Calculated properties

## cubic Li-Nb-Fe-Sn compound LiNbFeSn [F-43m, No. 216], (001) in-plane biaxial strain of +1%, no out-of-plane cell relaxation
hybrid DFT (HSE06) results
calculated direct gap Eg,dir: 1.756 eV
E_strain: 2.935 meV/atom
average in-plane stress (tensile positive): 3.686 GPa

## orthorhombic ordered YSc0.5Al0.5N2 [Pmm2, No. 25]
DFT (LDA) results
calculated direct gap Eg,dir: 0.261 eV

## Cd5HgS5Te [P3m1], at 8 GPa
MS0 results
remark: doubtful: the gap is so narrow that the bands may be crossed or inverted
calculated direct gap Eg,dir: 0.020 eV

## hexagonal TiClI3 [P63mc, No. 186]
vdW-DF results
calculated direct gap Eg,dir: 1.733 eV

## trigonal ordered In0.5Al0.5P [P3m1, No. 156]
evGW0@r2SCAN results
calculated direct gap Eg,dir: 2.647 eV
expt.: In0.5Al0.5P (zincblende random alloy, F-43m): smallest direct gap = 2.6 eV (film, low-temperature optical absorption)

## BaGeAs2O8 [C2/m], -0.8% biaxial strain in the (001) plane
DFT (r2SCAN) results
calculated direct gap Eg,dir: 3.831 eV

## 21R-SiC, [1-100]–[0001] shear strain: +2.25%
hybrid DFT (HSE06) results
calculated direct gap Eg,dir: 3.925 eV
expt.: unstrained SiC (3C, F-43m): smallest direct gap = 6.0 eV (298 K)

## tetragonal Ag4CuAuTa2Te8 [I-4m2, No. 119]
PBE0 results
calculated direct gap Eg,dir: 2.701 eV

## hexagonal barium palladium oxide (BaPdO3) [P63/mmc, No. 194]
DD-r2SCANH results
calculated direct gap Eg,dir: 4.037 eV

## α-Bi2SeO5, [001]–[100] shear strain: +1.8%
DD-RSH-CAM results
calculated direct gap Eg,dir: 4.971 eV

## triclinic C8H5ClN2O6 [P-1, No. 2]
HSE06+D3(BJ) results
calculated direct gap Eg,dir: 3.785 eV

## GeSb2Se4, sheet
HSE12s results
calculated direct gap Eg,dir: 0.609 eV

## monoclinic Mg2Cd5S5Se2 [Cm, No. 8]
TPSS results
calculated direct gap Eg,dir: 1.441 eV

## tetragonal Ru-In compound RuIn3 [P42/mnm, No. 136], +3% (110) biaxial strain
hybrid DFT (HSE06) results
calculated direct gap Eg,dir: 0.813 eV
E_strain: 20.46 meV/atom
average in-plane stress (tensile positive): 4.989 GPa

## HP1-SiS2
r2SCAN+rVV10 results
calculated direct gap Eg,dir: 3.776 eV

## orthorhombic barium niobium oxide (BaNb2O6) [Pmma, No. 51], +2.4% (001) biaxial strain
DFT-PBEsol results
calculated direct gap Eg,dir: 2.386 eV
expt.: unstrained BaNb2O6 (C2221): band gap = 3.77 eV (powder, diffuse reflectance)